Computed values

NaAlSe2 (space group C2/c, no. 15) was studied in DFT-r2SCAN, where its cell volume per atom equals 25.2 Å3/atom.
KZrAsO5 (space group C2/c, no. 15) was studied in SevenNet-0 (machine-learned potential), where its enthalpy of formation equals -2.25 eV atom⁻¹.
CaZrN2 (space group R-3m, no. 166) was studied in PET-OMat-S (machine-learned potential), where its cell volume per atom equals 13.4 Å3/atom.
Within DFT (LDA), ordered AlAs0.5Sb0.5 (space group R3m, no. 160) is found to have an enthalpy of formation of -0.27 eV atom⁻¹.
cubic antiperovskite Ca3GeO (at 2 gigapascals) was studied in BLYP (remark: doubtful), where its frequency of the lowest Γ-point optical mode (negative values denote imaginary frequencies) equals 90.96 1/cm.
ordered Ge0.25Si0.75 (space group P-3m1, no. 164) was studied in PET-OMAD-S (machine-learned potential), where its bulk modulus equals 83 GPa.
ordered Mg0.4Zn0.6S (space group R3m, no. 160) (sheared by +2.25% between the [1-100] and [11-20] axes) was studied in BEEF-vdW, where its total energy per atom referenced to zero strain equals 0.888 meV atom⁻¹ and its shear stress τ equals 0.609 GPa.
SrHfNiAs2 (space group I-4m2) was studied in PET-OMat-S (machine-learned potential), where its enthalpy of formation equals -0.85 eV atom⁻¹.
ordered In0.8Al0.2N (space group R3m, no. 160) was studied in MACE-MPA-0 (machine-learned potential) (remark: without LO-TO splitting), where its ω_max(Γ) equals 719 1/cm.
ScPd2In2 (space group P-3m1, no. 164) was studied in DFT-PBEsol, where its electrical resistivity at 300 K equals 9.9 μΩ·cm.
CaCd2Ag2 (space group I4/mmm, no. 139) (using the CaAu2Ag2 cell parameters) was studied in WC, where its density of states within about 0.2 eV of the Fermi energy equals 0.461 states/eV per atom.
Within DFT-r2SCAN, Sr2IrGa (space group R3m, no. 160) is found to have a ρ0λ along c of 30.11 10⁻¹⁶ Ω m².
Ba2CuO3 (space group Immm, no. 71) (ε_[001] = +0.5%, uniaxial) was studied in DFT-r2SCAN, where its calculated E_gap equals 0.00 eV.
In4Pd4BiSb3 (space group P-43m, no. 215) was studied in MACE-MPA-0 (machine-learned potential), where its Voigt–Reuss–Hill shear modulus equals 17.29 GPa, its Young's modulus (Voigt–Reuss–Hill average) equals 47.70 GPa, its C11 equals 98.44 GPa, its C12 equals 50.05 GPa, its C44 equals 13.77 GPa and its Poisson's ratio (Voigt–Reuss–Hill average) equals 0.380.
Within DFT-PBEsol, Mg2Hg2RhNi (space group C2, no. 5) is found to have an enthalpy of formation of -0.21 eV atom⁻¹.
Within PBE0, α-GaN (+3% biaxial (10-10) strain at constant perpendicular cell length) is found to have a calculated E_gap of 3.33 eV. In the lab, unstrained GaN (hexagonal, P63mc) shows a band gap of 3.44 eV (298 K).
Within GFN1-xTB (tight binding), Cu3AgCl4 (space group I-42m, no. 121) (biaxially strained by +0.8% in the (001) plane) is found to have a total energy per atom referenced to zero strain of 0.286 meV atom⁻¹ and a mean biaxial stress (tension positive) of 0.253 GPa.
CaNi4O8 (space group R-3m) (+0.5% biaxial strain in the (0001) plane) was studied in SevenNet-l3i5 (machine-learned potential) (remark: without LO-TO splitting), where its ω_max(Γ) equals 545 1/cm.
Within DFT-PBEsol, Sc4Ir2Pt (space group R-3m, no. 166) (remark: without LO-TO splitting) is found to have an ω_max(Γ) of 277 1/cm.
LaCuAgGe2 (space group I-4m2, no. 119) was studied in DFT-HSE06, where its density of states within about 0.2 eV of the Fermi energy equals 0.199 states/eV per atom.
Within GFN1-xTB (tight binding), In4NPAs2 (space group I-4, no. 82) is found to have a cell volume per atom of 24.2 Å3/atom.
MgGa2Ge (space group P4/mmm, no. 123) was studied in PBEsol+D3(BJ) (remark: doubtful), where its ⟨vF⟩ equals 9.321 10⁵ m/s.
Within DFT-HSE06, ordered K2Si0.5Ge0.5P2 (space group I222, no. 23) (+2% [001] uniaxial strain, lateral dimensions fixed) is found to have a calculated Eg^dir of 2.270 eV.
Rh5Cd (space group P4/mmm, no. 123) (ε_[110] = -1.2%, uniaxial) was studied in DFT-r2SCAN, where its unit cell dimension a equals 2.725 Å, its unit cell dimension c equals 11.70 Å, its ρ_calc equals 11.98 g/cm³, its mean nearest-neighbour distance equals 2.661 Å, its shortest center-to-vertex distance in the Rh coordination polyhedron equals 2.638 Å and its longest center-to-vertex distance in the Rh coordination polyhedron equals 2.889 Å.
Within DFT-HSE06, chalcostibite CuSbS2 (ε_[100] = +3.6%, uniaxial) (remark: without LO-TO splitting) is found to have an ω_max(Γ) of 344 1/cm. In experiments on CuSbS2 (chalcostibite, Pnma), the highest zone-centre phonon is 335 cm⁻¹ (film, Raman).
ordered Ta0.5Nb0.5Mo (space group Fm-3m, no. 225) was studied in DFT-r2SCAN, where its ⟨vF⟩ equals 7.550 10⁵ m/s, its isotropically averaged Drude plasma energy equals 8.100 eV, its product of resistivity and electron mean free path, averaged over directions equals 6.764 10⁻¹⁶ Ω m² and its energy difference ΔE with respect to the P4/mmm phase equals 1.56 meV atom⁻¹.
ordered Mg0.5Zn0.5O (space group I4_1/amd, no. 141) (-2.4% [001] uniaxial strain, lateral dimensions fixed) was studied in WC, where its total energy per atom referenced to zero strain equals 4.985 meV atom⁻¹ and its uniaxial stress (tension positive) equals -7.731 GPa.
LiBaN (space group P4_2/mmc, no. 131) was studied in DFT-PBEsol, where its bulk modulus equals 48 GPa.
Within DFT-PBEsol, Hf2GaO (space group P6_3/mmc, no. 194) is found to have a cell volume per atom of 15.0 Å3/atom.
Ti2Al (space group I4/mcm) was studied in PET-MAD-S 1.6 (machine-learned potential), where its enthalpy of formation equals -0.19 eV atom⁻¹.
KAu2PSe4 (space group I222, no. 23) was studied in BEEF-vdW, where its calculated E_gap equals 1.23 eV.
ordered HfAs0.5P0.5 (space group R3m, no. 160) was studied in DFT-PBEsol, where its cell volume per atom equals 18.3 Å3/atom.